Calculated properties

MgCdSe2 (R3m) was studied in PBEsol+D3, where its single-crystal elastic constant C33 equals 76.54 GPa, its single-crystal elastic constant C44 equals 11.56 GPa, its isotropic Poisson ratio (VRH) equals 0.383, its longitudinal acoustic velocity (polycrystalline average) equals 3.965 km/s, its polycrystalline shear wave velocity equals 1.728 km/s and its Debye temperature derived from elastic moduli equals 193.8 K. Within GGA-PBE, K$_3$P (potassium phosphide) (P6$_3$/mmc, hexagonal) is found to have a single-crystal elastic constant C33 of 32.31 GPa, a single-crystal elastic constant C44 of 5.10 GPa, an isotropic Poisson ratio (VRH) of 0.312, a longitudinal acoustic velocity (polycrystalline average) of 3.611 km/s, a polycrystalline shear wave velocity of 1.887 km/s and a Debye temperature derived from elastic moduli of 190.1 K. 1T-platinum diselenide (P$\bar{3}$m1, trigonal) was studied in PBE+D3(BJ), where its single-crystal elastic constant C33 equals 60.98 GPa and its single-crystal elastic constant C44 equals 44.46 GPa. When PtSe2 (layered, P-3m1) is measured, the C33 is 31.8 GPa (film, low-frequency Raman and coherent phonon spectroscopy). Within vdW-DF-cx, RbAu$_3$Se$_2$ (P$\bar{3}$m1, trigonal) (remark: doubtful: it relaxed to a cell whose proportions differ from the given one's by over 8%) is found to have a single-crystal elastic constant C33 of 30.10 GPa, a single-crystal elastic constant C44 of 20.16 GPa, an isotropic Poisson ratio (VRH) of 0.286, a longitudinal acoustic velocity (polycrystalline average) of 2.252 km/s, a polycrystalline shear wave velocity of 1.233 km/s and a Debye temperature derived from elastic moduli of 136.3 K. Pb$_2$ZrSnO$_6$ (P4/mmm, tetragonal) was studied in GGA-PBE, where its single-crystal elastic constant C33 equals 271.0 GPa, its single-crystal elastic constant C44 equals 69.86 GPa, its isotropic Poisson ratio (VRH) equals 0.282, its longitudinal acoustic velocity (polycrystalline average) equals 5.547 km/s, its polycrystalline shear wave velocity equals 3.056 km/s and its Debye temperature derived from elastic moduli equals 417.5 K. Within PBE+D3(BJ), 4H-tin diselenide is found to have a single-crystal elastic constant C33 of 30.77 GPa and a single-crystal elastic constant C44 of 11.91 GPa. Within GFN1-xTB (tight binding), WZrS$_3$Se (P3m1, trigonal) (remark: doubtful: it relaxed to a cell whose proportions differ from the given one's by over 8%) is found to have a single-crystal elastic constant C33 of 79.54 GPa, a single-crystal elastic constant C44 of 8.38 GPa and an isotropic Poisson ratio (VRH) of 0.317. Within GGA-PBEsol, PbCl$_2$ (lead(II) chloride) (P4$_2$/mnm, tetragonal) (cell parameters taken from PbBr$_2$) is found to have a single-crystal elastic constant C33 of 34.98 GPa, a single-crystal elastic constant C44 of 8.09 GPa, an isotropic Poisson ratio (VRH) of 0.244, a longitudinal acoustic velocity (polycrystalline average) of 2.461 km/s, a polycrystalline shear wave velocity of 1.432 km/s and a Debye temperature derived from elastic moduli of 141.5 K. Experiment gives unstrained PbCl2 (orthorhombic, Pnma) a Poisson's ratio of 0.342 (single crystal, 298 K, isotropic Hill average from single-crystal elastic constants, Brillouin scattering), a longitudinal speed of sound of 2.698 km/s (298 K, isotropic Hill average from single-crystal constants, Brillouin scattering elastic constants), a transverse speed of sound of 1.323 km/s (298 K, isotropic Hill average from single-crystal constants, Brillouin scattering elastic constants) and a Debye temperature of 148.7 K (298 K, from elastic constants, from Hill average velocities, Brillouin scattering elastic constants).